DFT results

orthorhombic NiPtCuIn (Pmmm, No. 47) was studied in r2SCAN, where its theoretical band gap equals 0.00 eV.
Ag5CuB10O18 (P21) was studied in HSE06, where its theoretical band gap equals 3.11 eV.
Within HSE06, Lu7RhGe4O20 (P1) is found to have a theoretical band gap of 3.67 eV.
Mg4CdTe5 (P3m1) was studied in HSE06, where its theoretical band gap equals 2.49 eV.
tetragonal Ba2YAgO3Te (P-42_1m, No. 113) was studied in SCAN, where its theoretical band gap equals 2.07 eV.
Within HSE06, monoclinic BaSi3O7 (P2_1/c, No. 14) is found to have a theoretical band gap of 6.66 eV.
Within HSE06, monoclinic InO(NO3) (P2_1/c, No. 14) is found to have a theoretical band gap of 3.90 eV.
Within DD-r²SCANH with spin-orbit coupling, trigonal MgCd3Sb8Si2Br16 (P3m1, No. 156) is found to have a theoretical band gap of 1.66 eV.
Within HSE06, KSc3S5 (C2/m) is found to have a theoretical band gap of 2.47 eV.
Within G0W0 with spin-orbit coupling, monoclinic GaSi4C4N (C2, No. 5) is found to have a theoretical band gap of 2.80 eV.
Gd8RhTa7O30(O2) (C2) was studied in r2SCAN, where its theoretical band gap equals 2.05 eV.
rhombohedral carbon dioxide (R-3m, No. 166) was studied in r²SCAN+rVV10, where its theoretical band gap equals 7.29 eV.
trigonal Ba12Zr9Mo2O36 (P-3m1, No. 164) was studied in HSE06, where its theoretical band gap equals 3.64 eV.
Within HSE06, Y2Zr4C5F2 (R-3m) is found to have a theoretical band gap of 0.00 eV.
Within r²SCANh, triclinic Sr5Ag6Hg(AsO4)6 (P-1, No. 2) is found to have a theoretical band gap of 2.42 eV.
triclinic Zn2Sn3Ta2O13 (P-1, No. 2) was studied in DD-r²SCANH with spin-orbit coupling, where its theoretical band gap equals 5.00 eV.
Within HSE06, orthorhombic Ba3Ge4Se (Pnma, No. 62) is found to have a theoretical band gap of 1.51 eV.
Experimentally, SiO2 (P42/mnm) has an optical gap of 8.75 eV (single crystal, 290 K, optical absorption threshold). rutile-type silicon dioxide was studied in HSE06, where its theoretical band gap equals 7.66 eV.
Within PBEsol, monoclinic CoNiSi2 (P2_1/m, No. 11) is found to have a theoretical band gap of 0.00 eV.
Within DD-RSH-CAM, Li3Ca2PN4 (P21/m) is found to have a theoretical band gap of 4.33 eV.
monoclinic TiTaC (P2_1/m, No. 11) was studied in r2SCAN, where its theoretical band gap equals 0.00 eV.
Within r2SCAN, rhombohedral Y4Ta3C7 (R-3m, No. 166) is found to have a theoretical band gap of 0.00 eV.
Within HSE06, monoclinic Ce8BiTh3O24 (P2/m, No. 10) is found to have a theoretical band gap of 1.38 eV.
Within r2SCAN, triclinic CaAlCrO4 (P-1, No. 2) is found to have a theoretical band gap of 3.30 eV.
Within HSE06, orthorhombic Ac2HfSe5 (Pnma, No. 62) is found to have a theoretical band gap of 1.73 eV.
Within DD-r²SCANH with spin-orbit coupling, sodalite-type Sr4Al6WO16 (I-43m, No. 217) is found to have a theoretical band gap of 7.33 eV.
Within GW (G0W0 from r²SCAN), tetragonal Cu2MoTe4 (I-42m, No. 121) (start: r²SCAN) is found to have a theoretical band gap of 0.96 eV.
Within HSE06, trigonal W18TcS35 (P3m1, No. 156) is found to have a theoretical band gap of 1.50 eV.
Within HSE06, orthorhombic Zn2Be3Ge2Si3N10 (Pmc2_1, No. 26) is found to have a theoretical band gap of 4.53 eV.
Within HSE06, monoclinic In4SbAsP2 (C2, No. 5) is found to have a theoretical band gap of 0.81 eV.
Within r2SCAN, Y4Ga2N (I4/mmm) is found to have a theoretical band gap of 0.00 eV.
cubic ScMnCu4 (F-43m, No. 216) was studied in LDA, where its theoretical band gap equals 0.00 eV.